Simulation summary

HSE run on U(C₂O₄)₂·2H₂O in C2/c finished: theoretical minimum direct band gap = 3.17 eV
HSE run on CsNaPuO3 in P21/m finished: theoretical minimum direct band gap = 2.86 eV
HSE run on NaBiS2 in R-3m finished: theoretical minimum direct band gap = 2.25 eV, theoretical fundamental gap including spin–orbit effects = 1.49 eV, theoretical minimum direct band gap with spin-orbit coupling = 1.61 eV [measured: NaBiS2 (alloy, Fm-3m): band gap 1.4 eV (nanostructure, optical absorption)]
HSE run on BaAg2GeSeS3 in Cm finished: theoretical minimum direct band gap = 1.88 eV, theoretical fundamental gap including spin–orbit effects = 1.43 eV